Computed values

Formula; Space group; Case; Functional; Remark; Result; observed
C12H12Br12; #2; -; DSH; -; theoretical band gap 6.0 eV; -
Pb4SnSTe4; #139; uniaxially strained by -2.4% along [001]; HSE06 hybrid DFT; -; theoretical min. direct gap 0.602 eV; -
Nb5Fe4Au; P4/mmm; -; MACE-MPA-0 (machine-learned potential); -; "elastic constant C44 29.09 GPa; isotropic Poisson ratio (VRH) 0.408; polycrystalline P-wave velocity 4.780 km/s; isotropic aggregate VS 1.882 km/s; Debye characteristic temperature from elastic data 256.4 K"; -
AlN; Fm-3m; -2% uniaxial strain along [110]; HSE12; -; "theoretical min. direct gap 8.090 eV; hole effective mass mh* harmonically averaged over directions 0.557 m_0; strain energy 6.574 meV atom⁻¹; applied uniaxial stress (σ > 0 for tension) -13.10 GPa"; AlN (F-43m): smallest direct gap 5.93 eV (film, spectroscopic ellipsometry)
MgPd2; #62; -; HSE06 hybrid DFT; -; E_form -0.8 eV atom⁻¹; -
CdGeSe; #156; -; r²SCAN+rVV10; -; "density of states within about 0.2 eV of the Fermi energy 0.317 states/eV per atom; average Fermi velocity 6.952 10⁵ m/s"; -
2H-SiC; #186; starting from the wurtzite structure; r2SCAN meta-GGA; without LO-TO splitting; highest-frequency Γ mode without LO–TO splitting 847 cm⁻¹; SiC (3C (zinc blende), F-43m): highest zone-centre phonon 797.5 cm⁻¹ (292 K, FTIR reflectance)
ZrSi2-type HfGe2; -; uniaxially strained by +2% along [001]; CHGNet 0.3.0 (machine-learned potential); -; volume 18 Å³/atom; unstrained HfGe2 (Cmcm): volume 18.03 Å³/atom (diffraction)
Be2ZnCd2SSe4; #8; Cm ordered phase, 67% dissimilar pairs; HSE06 hybrid DFT; -; volume 22 Å³/atom; -
Na3CrI6; #163; -; r2SCAN meta-GGA; -; net magnetic moment μ 0.3 μB/atom; -
CaCo2Ge2; I4/mmm; on the lattice of CaCo2Sn2; AM05; doubtful: a control may not isolate what it is meant to, or may not be quite as described; density of states within about 0.2 eV of the Fermi energy 0.740 states/eV per atom; -
Sr2CdH6; #164; -; mBEEF; -; hole effective mass mh* harmonically averaged over directions 0.468 m_0; -
CsPbH; P21/m; -; r2SCAN meta-GGA; -; E_form -0.3 eV atom⁻¹; -
CaTiF6; #225; (001)-plane biaxial strain: +2%, cell clamped out of plane; r²SCANh; -; theoretical band gap 6.4 eV; -
Zn2GaMg; #51; uniaxially strained by +1% along [001]; DFT (PBEsol); -; "density of states within about 0.2 eV of the Fermi energy 0.313 states/eV per atom; strain energy 0.448 meV atom⁻¹; applied uniaxial stress (σ > 0 for tension) 0.950 GPa"; -
Ta3Mo5; #155; -; DFT (PBEsol); -; density of states within about 0.2 eV of the Fermi energy 0.808 states/eV per atom; -